{"compound": "BeSn(PO4)2", "space_group": "P-4", "method": "r²SCAN+rVV10", "volume [Å³ per atom]": 14}
{"compound": "B32 NaTl", "method": "r2SCAN meta-GGA", "volume [Å³ per atom]": 26, "experimental value": "volume = 25.97 Å³/atom (diffraction)"}
{"compound": "Cl2CsCu", "space_group": "No. 63", "method": "r²SCAN+rVV10", "volume [Å³ per atom]": 27}
{"compound": "InKTe2", "space_group": "No. 119", "method": "r²SCAN+rVV10", "volume [Å³ per atom]": 36, "experimental value": "InKTe2 (I4/mcm): volume = 33.53 Å³/atom (diffraction)"}
{"compound": "BaGe4Sn2", "space_group": "No. 63", "method": "r²SCAN+rVV10", "volume [Å³ per atom]": 25}
{"compound": "Th3Ge3BH2", "space_group": "P-62m", "method": "r2SCAN meta-GGA", "volume [Å³ per atom]": 19}
{"compound": "GeRbS2", "space_group": "No. 12", "method": "r²SCAN+rVV10", "volume [Å³ per atom]": 30}
{"compound": "SbBrF2", "space_group": "Ama2", "method": "r²SCAN+rVV10", "volume [Å³ per atom]": 21}
{"compound": "BaNb2O5", "space_group": "No. 119", "method": "r2SCAN meta-GGA", "volume [Å³ per atom]": 13}
{"compound": "Lu2O2IBr", "space_group": "P4/nmm", "method": "rev-vdW-DF2", "volume [Å³ per atom]": 21}
{"compound": "Ca3MgHg4", "space_group": "Im-3m", "method": "r2SCAN meta-GGA", "volume [Å³ per atom]": 25}
{"compound": "Br2Pb3Sb2Se5", "space_group": "No. 164", "method": "HSE06+D3", "volume [Å³ per atom]": 28}
{"compound": "Ca2CuMgSb4", "space_group": "No. 115", "method": "DFT (PBEsol)", "volume [Å³ per atom]": 25}
{"compound": "CaCl3In", "space_group": "No. 148", "method": "r²SCAN+rVV10", "volume [Å³ per atom]": 31}
{"compound": "ReO3-type MoO3", "space_group": "No. 221", "method": "r2SCAN meta-GGA", "volume [Å³ per atom]": 14, "experimental value": "MoO3 (Pnma): volume = 12.69 Å³/atom (diffraction)"}
{"compound": "CsHSrTe", "space_group": "No. 187", "method": "r2SCAN meta-GGA", "volume [Å³ per atom]": 35}
{"compound": "LiO4RbW", "space_group": "No. 159", "method": "r2SCAN meta-GGA", "volume [Å³ per atom]": 18}
{"compound": "AlC2O3", "space_group": "No. 12", "method": "r²SCAN+rVV10", "volume [Å³ per atom]": 11}
{"compound": "AgHgNO3", "space_group": "No. 11", "method": "HSE06+D3", "volume [Å³ per atom]": 16}
{"compound": "Au2Ga5Sb", "space_group": "No. 164", "method": "r²SCAN+rVV10", "volume [Å³ per atom]": 22}
{"compound": "PbSrTl2", "space_group": "No. 123", "method": "r2SCAN meta-GGA", "volume [Å³ per atom]": 31}
{"compound": "Ag2HgI4", "space_group": "I-4", "method": "DFT (PBE)", "volume [Å³ per atom]": 40, "experimental value": "volume = 36.01 Å³/atom (diffraction)"}
{"compound": "BeMg2Ni3", "space_group": "No. 166", "method": "r2SCAN meta-GGA", "volume [Å³ per atom]": 12}
{"compound": "Ga2Mg", "space_group": "No. 141", "method": "r2SCAN meta-GGA", "volume [Å³ per atom]": 18, "experimental value": "Ga2Mg (P63/mmc): volume = 19.01 Å³/atom (diffraction)"}